DFT results

PET-OMAD-S (machine-learned potential) predicts that TaRuRhGa (space group I-4m2) has a cell volume per atom of 14.5 Å³ per atom.

r²SCAN+rVV10 predicts that CoPtSe4 (space group P1) has a cell volume per atom of 19.1 Å³ per atom.

HSE06 predicts that Ca4AgPd3Zn2 (space group C2) has a cell volume per atom of 22.4 Å³ per atom.

r2SCAN predicts that Sc3RuPt2 (space group P4/mmm) has a cell volume per atom of 17.1 Å³ per atom.

PBEsol predicts that TaNb3Ir2Al6 (space group P3m1) has a cell volume per atom of 15.2 Å³ per atom.

vdW-DF3-opt1 gives InSiTe3 (space group P-31m) a cell volume per atom of 30.7 Å³ per atom.

PBEsol predicts that Ba3CaPd2O6 (space group C2) has a cell volume per atom of 16.0 Å³ per atom.

r2SCAN predicts that MgAu6Zn5 (space group Immm) has a cell volume per atom of 15.9 Å³ per atom.

r2SCAN predicts that Y2Ga2S (space group C2/m) has a cell volume per atom of 21.1 Å³ per atom.

PET-OMat-S+D3(BJ) (machine-learned potential) gives BaCdS2 (space group Pnma) a cell volume per atom of 26.4 Å³ per atom. Experiment gives it a volume of 26.38 Å³/atom (diffraction).

r2SCAN predicts that PbGeSi2C2Sn2 (space group C2) has a cell volume per atom of 19.4 Å³ per atom.

PBEsol predicts that Mg2Zr2Cd (space group I4/mmm) has a cell volume per atom of 21.3 Å³ per atom.

PBEsol gives Ta2CoIrGe2 (space group Cmm2) a cell volume per atom of 17.2 Å³ per atom.

PBEsol predicts that Ag2SnTe3 (space group Cmc21) has a cell volume per atom of 32.4 Å³ per atom.

SOGGA predicts that Sr3Au2Sn2Pb2 (space group Cm) has a cell volume per atom of 28.4 Å³ per atom.

r²SCAN-L predicts that SrPtAl6 (space group P4/mmm) has a cell volume per atom of 19.8 Å³ per atom.

OFR2 predicts that MgPt3 (space group Pm-3m) has a cell volume per atom of 15.0 Å³ per atom. In experiments on MgPt3 (P4/mmm), the volume is 14.00 Å³/atom (diffraction).

PET-MAD-S 1.6+D3(BJ) (machine-learned potential) gives Hf3TiS3Se5 (space group Pm) a cell volume per atom of 23.3 Å³ per atom.

PBEsol gives YTlSSe (space group P63mc) a cell volume per atom of 26.4 Å³ per atom.

GAM gives δ-uranium trioxide a cell volume per atom of 18.0 Å³ per atom. In the lab, UO3 (Pm-3m) shows a volume of 17.82 Å³/atom (diffraction).

SevenNet-0 (machine-learned potential) predicts that Pd2AuCu4 (space group Cmcm) (remark: doubtful: it relaxed to a cell whose proportions differ from the given one's by over 8%) has a cell volume per atom of 13.8 Å³ per atom.

HSE06+D3(BJ) gives NbPtS3Te (space group Pm) a cell volume per atom of 19.0 Å³ per atom.

BEEF-vdW predicts that CuAg2TaSSe3 (space group Cm) has a cell volume per atom of 28.3 Å³ per atom.

PET-OMat-S (machine-learned potential) gives LaIrZn (space group P-62m) a cell volume per atom of 21.2 Å³ per atom.